Calculated properties

[r2SCAN] cubic NbHfBaCsO6 (F-43m): optical permittivity ε_opt = 5.02, minimum optical phonon frequency at q = 0 = 47 cm^-1, maximum phonon frequency ω_max at Γ (with NAC) = 788 cm^-1, average polar-mode frequency ⟨ω⟩ = 48 cm^-1
[HSE06] rhombohedral GeBO3 (R-3): optical permittivity ε_opt = 3.90, minimum optical phonon frequency at q = 0 = 53 cm^-1, maximum phonon frequency ω_max at Γ (with NAC) = 1407 cm^-1
[r2SCAN] cubic Na4SrC3N6 (Im-3m): optical permittivity ε_opt = 2.97, minimum optical vibrational frequency = 75 cm^-1, maximum phonon frequency ω_max at Γ (with NAC) = 2126 cm^-1, dielectric factor 1/ε∞ − 1/ε0 in the Fröhlich coupling = 0.245
[r²SCANh] triclinic Ta3Y7O18 (P-1): optical permittivity ε_opt = 4.21, minimum optical phonon frequency at q = 0 = -175 cm^-1, maximum phonon frequency ω_max at Γ (with NAC) = 874 cm^-1
[r²SCANh] monoclinic Ga2InN3 (Cc): optical permittivity ε_opt = 5.75, minimum optical phonon frequency at q = 0 = 112 cm^-1, maximum phonon frequency ω_max at Γ (with NAC) = 725 cm^-1; vs lab value: Ga2InN3 (alloy, P63mc): electronic permittivity 5.48 (film, NIR-UV spectroscopic ellipsometry)
[r2SCAN] orthorhombic WMgYLiN4 (Pna21): optical permittivity ε_opt = 5.09, minimum optical phonon frequency at q = 0 = 53 cm^-1, maximum phonon frequency ω_max at Γ (with NAC) = 910 cm^-1, average polar-mode frequency ⟨ω⟩ = 304 cm^-1
[r²SCANh] monoclinic KHI2 (P21/m): optical permittivity ε_opt = 2.96, minimum optical phonon frequency at q = 0 = 22 cm^-1, maximum phonon frequency ω_max at Γ (with NAC) = 1603 cm^-1
[r2SCAN] rhombohedral MgSb2S4 (R-3m): optical permittivity ε_opt = 10.38
[HSE06, on the structure from r²SCAN] α-Gd2Si2O7: optical permittivity ε_opt = 3.25
[r2SCAN] BeGaAsTe (Pna21): optical permittivity ε_opt = 9.05
[HSE06] Bi2WO6 (Aea2): optical permittivity ε_opt = 5.18, minimum optical phonon frequency at q = 0 = 50 cm^-1, maximum phonon frequency ω_max at Γ (with NAC) = 1007 cm^-1
[r2SCAN] tetragonal GaMgBaNaSe4 (I-4): optical permittivity ε_opt = 5.02, minimum optical phonon frequency at q = 0 = 72 cm^-1, maximum phonon frequency ω_max at Γ (with NAC) = 327 cm^-1, average polar-mode frequency ⟨ω⟩ = 105 cm^-1